Calculations on the (010) surface of IrSbP (space group P21/c) (12.3 Å film) with DFT (r2SCAN) yield an average distance from each atom to its closest neighbor of 2.392 Å, an extent of the slab's atomic coordinates along the surface normal of 11.06 Å and a minimum interatomic distance of 2.220 Å. Calculations on Mg2HgTe3 (space group Cc, monoclinic) with revTPSS yield a theoretical maximum gap around the Fermi energy of 1.459 eV and a theoretical occupied-unoccupied gap of 1.459 eV. With r2SCAN+SOC, we obtain for SrCaNF (space group R3m, rhombohedral) a conduction-band effective mass of 0.42 mₑ. With DFT (r2SCAN), we obtain for Rb2PdSe2(100) surface (space group Immm, orthorhombic) (5.7 Å film) a theoretical band gap of 0.00 eV. With DFT-PBEsol, we obtain for the Hf_i^{×} defect in Li2CaHfF8 (space group I-4, tetragonal) (24-atom cell) a cell spin magnetic moment of 2 μ_B and a maximum spin magnetic moment on a single atom of 0.272 μ_B. Calculations on the Zr_In defect in InN (space group F-43m, cubic) (12.5% Zr) with DFT (r2SCAN) yield an a of 5.017 Å, a mean distance between the dopant and its 4 nearest neighbours of 2.094 Å and a volume change per atom of 1.058 %. Calculations on Cr substituting for Si in orthorhombic Ba2SiO4 (space group Pnma) (1 in 4) with r2SCAN+rVV10 yield a substitutional energy of 3.50 eV. With hybrid DFT (HSE06), we obtain for the Ti_i^{×} defect in Ba2ZrTiO6 (space group Fm-3m, cubic) (30-atom cell) (remark: doubtful: the moment doesn't fit the electron count, so bands are partly filled on this k-mesh) a theoretical maximum gap around the Fermi energy of 2.748 eV, a theoretical occupied-unoccupied gap of 0.000 eV, a cell spin magnetic moment of 1.25 μ_B and a maximum spin magnetic moment on a single atom of 0.753 μ_B. When undoped Ba2ZrTiO6 (alloy, Pm-3m) is measured, the band gap is 3.3 eV (diffuse reflectance). Calculations on Hf6Fe5Co (space group Immm) with MACE-MPA-0 (machine-learned potential) yield an enthalpy of formation of -0.34 eV per atom. Calculations on Ga3Bi(10-10) surface (space group P63/mmc, hexagonal) (11.4 Å film) with PBEsol+D3(BJ) yield a workfunction of 4.14 eV. Calculations on the Hg_Zn defect (4-fold site) in CrZnSF5 (space group P1, triclinic) (1 in 4) with rMS-RPBEl yield a cell spin magnetic moment of 12 μ_B and a maximum spin magnetic moment on a single atom of 2.864 μ_B. Calculations on the Mo_Ge defect in half-Heusler TiPtGe (space group F-43m, cubic) (1 in 8) with optB88-vdW yield a substitutional energy of 4.03 eV. Calculations on a neutral K interstitial in KCuSe (space group P63/mmc) (24-atom cell) with DFT-PBEsol (remark: doubtful) yield a cell spin magnetic moment of 0.086 μ_B and a maximum spin magnetic moment on a single atom of 0.004 μ_B. With DFT (r2SCAN), we obtain for a neutral Cs interstitial in CsTiO6I (space group P312) (27-atom cell) a largest displacement magnitude among host-lattice atoms of 0.527 Å. Calculations on SrLa2Mg3Pd6Hg3 (space group F222) with SevenNet-0 (machine-learned potential) yield a modulus of rigidity (Hill average) of 17.86 GPa, a Hill-averaged Young's modulus of 49.47 GPa, a max. Γ phonon freq. (computed cell) of 227.2 1/cm, an energy of mixing ΔE_mix (reference states: SrMgPd2Hg and LaMgPd2Hg, both in space group I-4m2) of -0.990 meV/atom, a Voigt-Reuss-Hill Poisson ratio ν_VRH of 0.385 and a longitudinal sound velocity vl (polycrystalline) of 3.377 km/s. Calculations on CdZn2S2Te(11-20) surface (space group P3m1, trigonal) (6.1 Å film) with DFT (r2SCAN) yield a theoretical band gap of 2.14 eV. Calculations on the Zn_Ni^{×} defect (site 5 of 5) in TaNi14Zn (space group P4/mmm, tetragonal) (32-atom cell, from the pure elements) with DFT-PBEsol yield a defect formation enthalpy ΔHf of -0.30 eV. Calculations on the S_O defect (next to 1 Nb) in InNbO4 (space group P2/c, monoclinic) (1 in 16) with DD-RSH-CAM yield a theoretical maximum gap around the Fermi energy of 4.754 eV and a theoretical occupied-unoccupied gap of 4.754 eV. Calculations on the Cl_O defect in Eu2OI2 (space group Ibam, orthorhombic) (1 in 6) with DFT-PBEsol (remark: doubtful) yield a cell spin magnetic moment of 84.78 μ_B and a maximum spin magnetic moment on a single atom of 6.715 μ_B. With DFT-PBEsol, we obtain for Zr6GeSb2(10-10) surface (space group P-62m, hexagonal) (6.5 Å film) an E_surf of 1.67 J m⁻². With DFT (r2SCAN), we obtain for a neutral Cr vacancy in CrNi3Te4 (space group P-43m) (32-atom cell, from the pure elements) (remark: doubtful: it includes the strain energy of another functional's geometry) a defect formation enthalpy ΔHf of 0.49 eV. Calculations on the Re_W defect in β-WB (space group Cmcm, orthorhombic) (1 in 14) with PET-OMAD-S (machine-learned potential) yield a substitutional energy of 0.57 eV. Calculations on As substituting for Ti in tetragonal SrTiO3 (space group I4/mcm) (1 in 8) with SevenNet-l3i5 (machine-learned potential) yield a substitutional energy of 6.54 eV. Calculations on Sr2GeNAs(010) surface (space group P21/m, monoclinic) (3.9 Å film) with PET-MAD-S 1.6 (machine-learned potential) yield an E_surf of 0.48 J m⁻². Calculations on a neutral Ir vacancy (12-fold site) in Sc2Ir5P2 (space group P4/mmm) (36-atom cell) with DFT (r2SCAN) yield a DOS near EF (about ±0.4 eV) of 0.372 states/eV per atom. Calculations on RbCdGeAs2(001) surface (space group P-1, triclinic) (12.2 Å film) with r2SCAN+SOC (remark: doubtful: it includes the strain energy of another functional's geometry) yield an E_surf of 0.56 J m⁻². Calculations on Sr4AsPClBr (space group P2/m, monoclinic) with DFT-PBEsol yield a modulus of rigidity (Hill average) of 19.71 GPa, a Hill-averaged Young's modulus of 49.08 GPa, a max. Γ phonon freq. (computed cell) of 240.9 1/cm, an energy of mixing ΔE_mix (reference states: Sr4P2ClBr and Sr4As2ClBr, both in space group P2/m) of -0.579 meV/atom, a Voigt-Reuss-Hill Poisson ratio ν_VRH of 0.245 and a longitudinal sound velocity vl (polycrystalline) of 3.874 km/s. With DFT (r2SCAN), we obtain for the B_Se^{×} defect (5-fold site) in Hf3BSe3 (space group P21/m, monoclinic) (28-atom cell) a mean radial displacement of the defect's first coordination shell (positive outward) of -0.149 Å and a largest displacement magnitude among host-lattice atoms of 0.181 Å. Calculations on LaSeCl (space group Pnma, orthorhombic) with DFT (r2SCAN) yield a theoretical maximum gap around the Fermi energy of 1.710 eV and a theoretical occupied-unoccupied gap of 1.710 eV. With DFT-PBEsol, we obtain for Cu2Pd3O8 (space group Imm2, orthorhombic) a DOS near EF (about ±0.4 eV) of 0.426 states/eV per atom, a max. Γ phonon freq. (computed cell) of 650.7 1/cm, a Voigt-Reuss-Hill Poisson ratio ν_VRH of 0.321, a longitudinal sound velocity vl (polycrystalline) of 5.195 km/s, a transverse wave speed cT in a polycrystalline solid of 2.668 km/s and an elastic Debye temperature θD of 396.7 K. With DFT-PBEsol, we obtain for WRu2Zn (space group P4/mmm, tetragonal) a stiffness matrix element C13 of 197.8 GPa, a stiffness matrix element C33 of 341.6 GPa, a stiffness matrix element C44 of 120.9 GPa, a Voigt-Reuss-Hill Poisson ratio ν_VRH of 0.337, a longitudinal sound velocity vl (polycrystalline) of 5.322 km/s and a transverse wave speed cT in a polycrystalline solid of 2.640 km/s. Calculations on the Sr_Ca defect in Ca2PdAl3 (space group P63/mmc, hexagonal) (1 in 12) with DFT-PBEsol yield a substitutional energy of 0.46 eV.